* cubic TaCoSr<sub>2</sub>O<sub>6</sub> in Fm-3m, no. 225, Ir substitutional on Co, 1 in 4: HISS (remark: doubtful) computed maximum bandgap in the neighbourhood of the Fermi energy 0.881 eV
* Mg2AgInS4 in I-42m: HISS computed maximum bandgap in the neighbourhood of the Fermi energy 3.326 eV, computed energy gap between occupied and unoccupied states 3.326 eV
* cubic TiZn<sub>2</sub>O<sub>4</sub> in Fd-3m, no. 227, Al substitutional on Zn, 1 in 8: r2SCAN+D3(BJ) computed maximum bandgap in the neighbourhood of the Fermi energy 3.410 eV, computed energy gap between occupied and unoccupied states 0.000 eV; vs measured: undoped TiZn2O4 (cubic inverse spinel, Fd-3m): optical gap 3.44 eV (direct Tauc plot, phase assigned within multiphase powder, diffuse reflectance Tauc plot)
* rhombohedral Bi2Se3 in R-3m, Sc substituting for Bi, 1 in 14: r2SCAN computed maximum bandgap in the neighbourhood of the Fermi energy 0.983 eV, computed energy gap between occupied and unoccupied states 0.983 eV; vs measured: undoped Bi2Se3 (tetradymite, R-3m): band gap 0.27 eV (298 K)
* rhombohedral BiScO<sub>3</sub> in R-3, no. 148, neutral antisite Bi on the Sc sublattice, 30-atom cell: DD-RSH-CAM computed maximum bandgap in the neighbourhood of the Fermi energy 4.135 eV, computed energy gap between occupied and unoccupied states 4.135 eV
* hexagonal Mg<sub>2</sub>Ge<sub>3</sub>O<sub>8</sub> in P6<sub>3</sub>mc, no. 186, Zn substitutional on Mg (4-fold site), 1 in 4: HSE06 computed maximum bandgap in the neighbourhood of the Fermi energy 4.686 eV, computed energy gap between occupied and unoccupied states 4.686 eV
* orthorhombic Al<sub>2</sub>In<sub>2</sub>NP<sub>3</sub> in Pmm2, no. 25, neutral missing Al atom, 32-atom cell: HSE06 (remark: doubtful: the moment doesn't fit the electron count, so bands are partly filled on this k-mesh) computed maximum bandgap in the neighbourhood of the Fermi energy 0.323 eV, computed energy gap between occupied and unoccupied states 0.000 eV, total spin magnetic moment of the cell 1.5 μ_B, maximum atom-resolved spin moment 0.411 μ_B
* monoclinic MnMoF<sub>5</sub> in C2/c, no. 15, neutral missing F atom (site 2 of 3), 28-atom cell: PBE0 computed maximum bandgap in the neighbourhood of the Fermi energy 2.927 eV, computed energy gap between occupied and unoccupied states 2.927 eV, total spin magnetic moment of the cell 7 μ_B, maximum atom-resolved spin moment 4.642 μ_B
* monoclinic SnSi<sub>2</sub>N<sub>4</sub> in Pm, no. 6: HSE06 computed maximum bandgap in the neighbourhood of the Fermi energy 3.615 eV, computed energy gap between occupied and unoccupied states 3.615 eV
* rhombohedral Sn<sub>2</sub>HfS<sub>3</sub>Se<sub>3</sub> in R3, no. 146, neutral interstitial O, 36-atom cell: HSE06+D3(BJ) computed maximum bandgap in the neighbourhood of the Fermi energy 1.129 eV, computed energy gap between occupied and unoccupied states 1.129 eV
* Li3SbO4 in P2/c, S substituting for O (6-fold site), 4.17% S: WC computed maximum bandgap in the neighbourhood of the Fermi energy 2.261 eV, computed energy gap between occupied and unoccupied states 2.261 eV
* trigonal Zn<sub>4</sub>HgMgS<sub>6</sub> in P3m1, no. 156, neutral antisite Mg on the Zn sublattice (site 4 of 4), 36-atom cell: HSE06 computed maximum bandgap in the neighbourhood of the Fermi energy 2.123 eV, computed energy gap between occupied and unoccupied states 2.123 eV
* rhombohedral FeLa<sub>2</sub>LiO<sub>6</sub> in R-3, no. 148, Sc substitutional on Fe, 1 in 4: r2SCAN (remark: not the ground state; doubtful) computed maximum bandgap in the neighbourhood of the Fermi energy 1.100 eV
* monoclinic Ga<sub>2</sub>HgS<sub>2</sub>Se<sub>2</sub> in C2, no. 5: PBEsol computed maximum bandgap in the neighbourhood of the Fermi energy 1.167 eV, computed energy gap between occupied and unoccupied states 1.167 eV
* orthorhombic ZnSiO<sub>3</sub> in Ibam, no. 72, Pb substitutional on Zn, 1 in 8: CAM-B3LYP+SOC computed maximum bandgap in the neighbourhood of the Fermi energy 7.728 eV, computed energy gap between occupied and unoccupied states 7.728 eV
* tetragonal ordered BeS<sub>0.5</sub>Se<sub>0.5</sub> in P-4m2, no. 115: r2SCAN+D3(BJ) computed maximum bandgap in the neighbourhood of the Fermi energy 2.936 eV, computed energy gap between occupied and unoccupied states 2.936 eV
* orthorhombic ordered PbS<sub>0.75</sub>Se<sub>0.25</sub> in Cmmm, no. 65, neutral antisite Se on the Pb sublattice (site 3 of 4), 32-atom cell: HSE06 computed maximum bandgap in the neighbourhood of the Fermi energy 0.879 eV, computed energy gap between occupied and unoccupied states 0.879 eV
* MgCd3Te4 in Cm: LDA computed maximum bandgap in the neighbourhood of the Fermi energy 0.897 eV, computed energy gap between occupied and unoccupied states 0.897 eV
* SrCa4S5 in C2/m, neutral S vacancy (next to 5 Ca and 1 Sr), 30-atom cell: HSE12 computed maximum bandgap in the neighbourhood of the Fermi energy 2.535 eV, computed energy gap between occupied and unoccupied states 1.246 eV
* pyrochlore-type Zr<sub>2</sub>La<sub>2</sub>O<sub>7</sub>, Lu substitutional on La, 1 in 8: DD-r2SCANH computed maximum bandgap in the neighbourhood of the Fermi energy 6.339 eV, computed energy gap between occupied and unoccupied states 6.339 eV
* tetragonal SrHF in P4/nmm, no. 129: r2SCAN+rVV10 computed maximum bandgap in the neighbourhood of the Fermi energy 3.158 eV, computed energy gap between occupied and unoccupied states 3.158 eV
* cubic antiperovskite Sr<sub>3</sub>NBi, Ge substitutional on N, 1 in 7: HISS (remark: doubtful) computed maximum bandgap in the neighbourhood of the Fermi energy 0.525 eV, total spin magnetic moment of the cell 1 μ_B, maximum atom-resolved spin moment 0.435 μ_B; vs measured: undoped Sr3NBi (Pm-3m): band gap 0.89 eV (powder, diffuse reflectance)
* monoclinic MgBa<sub>2</sub>O<sub>3</sub> in C2/c, no. 15: r2SCAN computed maximum bandgap in the neighbourhood of the Fermi energy 4.115 eV, computed energy gap between occupied and unoccupied states 4.115 eV
* monoclinic ThBaCs<sub>2</sub>S<sub>4</sub> in P2/m, no. 10, neutral missing Ba atom, 32-atom cell: HSE06 computed maximum bandgap in the neighbourhood of the Fermi energy 2.667 eV, computed energy gap between occupied and unoccupied states 0.045 eV, total spin magnetic moment of the cell 2 μ_B, maximum atom-resolved spin moment 0.319 μ_B
* B-V<sub>2</sub>O<sub>5</sub>, Hf substitutional on vanadium, 1 in 8: r2SCAN+rVV10 (remark: doubtful: the cell isn't fully relaxed) computed maximum bandgap in the neighbourhood of the Fermi energy 1.929 eV, computed energy gap between occupied and unoccupied states 0.000 eV; vs measured: undoped V2O5 (Pmmn): band gap 2.34 eV
* ScOBr, two-dimensional (2D) nanosheet: HSE12 computed maximum bandgap in the neighbourhood of the Fermi energy 5.312 eV, computed energy gap between occupied and unoccupied states 5.312 eV
* Y2LuAlO6 in R-3, no. 148, Hf-for-Y substitution, 1 in 8: LDA computed maximum bandgap in the neighbourhood of the Fermi energy 3.290 eV, computed energy gap between occupied and unoccupied states 0.362 eV
* cubic GaOsNbMg in F-43m, no. 216: optB88-vdW computed maximum bandgap in the neighbourhood of the Fermi energy 0.396 eV, computed energy gap between occupied and unoccupied states 0.396 eV
* ordered In0.5Ga0.25Al0.25N in P-42m, neutral Al on the In site (Al_In), 32-atom cell: B3PW91 computed maximum bandgap in the neighbourhood of the Fermi energy 2.337 eV, computed energy gap between occupied and unoccupied states 2.337 eV
* GeSi4C4Sn in I-4, Bi substituting for Ge, 1 in 4: HSE06 computed maximum bandgap in the neighbourhood of the Fermi energy 1.315 eV, computed energy gap between occupied and unoccupied states 0.000 eV
* zinc-blende Si<sub>0.5</sub>Ge<sub>0.5</sub>, Nb substitutional on Si, 1 in 27: r2SCAN+rVV10 computed maximum bandgap in the neighbourhood of the Fermi energy 0.232 eV, computed energy gap between occupied and unoccupied states 0.000 eV; vs measured: Si0.5Ge0.5 (alloy, amorphous): optical gap 1.43 eV (film, hydrogenated a-Si,Ge:H, about 50 at.% Ge, magnetron sputtered, Tauc plot)
* tetragonal ordered In<sub>0.25</sub>Ga<sub>0.75</sub>N in P-4m2, no. 115, As substitutional on N (next to 2 Ga and 2 In), 1 in 16: HSEsol computed maximum bandgap in the neighbourhood of the Fermi energy 0.706 eV, computed energy gap between occupied and unoccupied states 0.706 eV; vs measured: In0.25Ga0.75N (alloy, P63mc): band gap 2.55 eV (film, 105 nm, 295 K, optical transmission)